DFT results

When Cd4S2SeTe in I-42m is calculated with Stillinger-Weber (force field), the speed of sound (shear waves, polycrystal) is 2.416 km s⁻¹ and the Θ$_D$ (elastic) is 264.2 K.
We ran GGA-PBEsol on intermetallic ZrPdPb in F-43m, #216 (constrained to the TiPdPb lattice) and found that its calculated lowest direct bandgap is 1.020 eV.
When MgAg2SnTe4 in Ama2 is calculated with GGA-PBEsol, the cell volume per atom is 32.7 Å³/atom.
We ran PET-OMat-S (machine-learned potential) on indium nitride (InN) (ε$_{biax}$ = +2.25% in the (0001) plane) (remark: without LO-TO splitting) and found that its top zone-centre optical mode is 520 1/cm. Measurements on InN (F-43m) find a highest zone-centre phonon of 457 cm⁻¹ (film, Raman scattering).
When lead tin magnesium telluride (PbSn$_2$Mg$_2$Te$_5$) in I4mm, #107 (ε = +3% along [110], all other strain components zero) is calculated with M06-SX, the calculated band gap is 0.97 eV.
When SnFeLaPbO$_6$ in Pc, #7 is calculated with r2SCAN+rVV10 (remark: not the ground state), the E$_{form}$ is -2.22 eV atom⁻¹.
When C2H8ClN5O in P-1 (-4.5% uniaxial strain along [001]) is calculated with HSE06+D3(BJ) (remark: doubtful), the conduction-band effective mass is 4.25 m_e.
We ran SevenNet-l3i5 (machine-learned potential) on hafnium titanium nickel silicide (HfTiNi$_2$Si$_2$) in Amm2, #38 (ε$_{biax}$ = +1.5% in the (001) plane) (remark: doubtful: it relaxed to a cell whose proportions differ from the given one's by over 8%) and found that its cell volume per atom is 14.6 Å³/atom.
When Cu3SbSe4 in I-42m (+2% uniaxial strain along [001]) is calculated with OFR2, the DOS near E$_F$ (about ±0.2 eV) is 0.328 states/eV per atom, the E$_{strain}$ is 0.950 meV/atom and the σ$_{uniaxial}$ (tensile > 0) is 0.814 GPa.
We ran r2SCAN-L on intermetallic MnFe$_5$CoNi in Immm, #71 (ε$_{biax}$ = +3% in the (001) plane) and found that its net spin moment is 2.18 μ_B/atom.
When Sc$_2$SbTe in R-3m, #166 is calculated with r²SCAN, the E$_{form}$ is -1.24 eV atom⁻¹.
We ran SevenNet-0 (machine-learned potential) on indium titanium telluride (InTiTe$_2$) in P4/mmm, #123 (remark: without LO-TO splitting) and found that its top zone-centre optical mode is 131 1/cm.
We ran MS-PBEl on vanadium tin germanide (V$_6$SnGe) in Pm-3, #200 and found that its E$_{form}$ is -0.25 eV atom⁻¹.
We ran TASK on hafnium telluride (Hf$_3$Te$_2$) in I4/mmm, #139 (ε$_{biax}$ = +2.4% in the (001) plane) and found that its DOS near E$_F$ (about ±0.2 eV) is 0.407 states/eV per atom.
When cobalt nickel indium antimonide (CoNi$_2$InSb) in P-6m2, #187 is calculated with MACE-MPA-0 (machine-learned potential), the cell volume per atom is 15.6 Å³/atom.
When calcium gallium oxide (Ca$_2$Ga$_2$O$_5$) in Ima2, #46 (-2.4% strain applied along the [010] axis) is calculated with HSE06, the onset of the high-absorption region (α ≥ 10/μm) is 5.606 eV, the reflectance at 589 nm is 8.828 %, the refractive index at a wavelength of 589 nm is 1.845, the k at 589 nm is 0.000, the refractive index at a wavelength of 193 nm is 2.141 and the k at 193 nm is 0.254.